DFT results

crystal  space group  case  functional  remark  highest phonon wavenumber at q = 0 (without LO–TO splitting) [cm⁻¹]  observed
Mo2RhPt  P4mm, no. 99  -  r2SCAN meta-GGA  without LO-TO splitting  272  -
zinc-blende cadmium telluride  F-43m, no. 216  -1.5% biaxial strain in the (001) plane  DFT (PBEsol)  without LO-TO splitting  147  unstrained CdTe (F-43m): highest zone-centre phonon = 141 cm⁻¹ (Raman scattering)
PtRh  P-3m1, no. 164  -  DFT (PBEsol)  without LO-TO splitting  233  -
WCo2Ag  P4/mmm, no. 123  on the lattice of TaCo2Ag  DFT (PBEsol)  without LO-TO splitting  254  -
CaSe  P63/mmc  -  DFT (PBEsol)  without LO-TO splitting  207  CaSe (Fm-3m): highest zone-centre phonon = 168 cm⁻¹ (single crystal, infrared reflection)
nickeline (NiAs)  P63/mmc  -  DFT (PBEsol)  without LO-TO splitting  299  -
TiAgCu2  I-4m2  -  EAM (force field)  doubtful: it relaxed to a cell whose proportions differ from the given one's by over 8%; without LO-TO splitting  256  -
zinc-blende indium phosphide  F-43m, no. 216  at 1.5 GPa  DFT (PBEsol)  without LO-TO splitting  304  InP (zinc blende, F-43m) at ambient pressure: highest zone-centre phonon = 305 cm⁻¹ (single crystal, 300 K, Raman scattering)
SnSi3  P-4m2, no. 115  -  DFT (PBEsol)  without LO-TO splitting  453  -
Ga2InP3  P3m1, no. 156  -  DFT (PBEsol)  without LO-TO splitting  369  -
Zr2TaHfN4  P-6m2  -  MACE-MPA-0 (machine-learned potential)  without LO-TO splitting  623  -
Li2AgGe  F-43m, no. 216  -  PET-OMAD-S (machine-learned potential)  without LO-TO splitting  373  -
W2Ta  I4/mmm, no. 139  -  r2SCAN meta-GGA  without LO-TO splitting  213  -
ScAlN2  P-4m2, no. 115  -2.4% biaxial strain in the (001) plane  PET-MAD-S 1.6+D3(BJ) (machine-learned potential)  without LO-TO splitting  722  -
B20 PtAl  P213  at 5 GPa  PET-OMAD-S (machine-learned potential)  without LO-TO splitting  353  -
hcp titanium  -  -  DFT (PBEsol)  without LO-TO splitting  194  -
IrCuAl  P3m1, no. 156  -  r2SCAN meta-GGA  without LO-TO splitting  373  -
CuIr  P4/mmm  -  DFT (PBEsol)  without LO-TO splitting  252  -
L12 TiPt3  Pm-3m  -  DFT (PBE)  without LO-TO splitting  165  -
α-yttrium dicarbide  -  -  DFT (PBEsol)  without LO-TO splitting  1647  -
B2 MgAg  Pm-3m, no. 221  +1.5% biaxial strain in the (001) plane  PBE+D3(BJ)  doubtful: the k-mesh, or the interpolation on it, may be too coarse; without LO-TO splitting  216  -
altaite (lead telluride)  -  -  PET-OMAD-S (machine-learned potential)  without LO-TO splitting  42  highest zone-centre phonon = 31.46 cm⁻¹ (rocksalt, 296 K, inelastic neutron scattering)
TaWTiRu  F-43m, no. 216  -  DFT (PBEsol)  without LO-TO splitting  290  -
B2PSb  R3m, no. 160  +2% biaxial strain in the (0001) plane  DFT (PBEsol)  without LO-TO splitting  749  -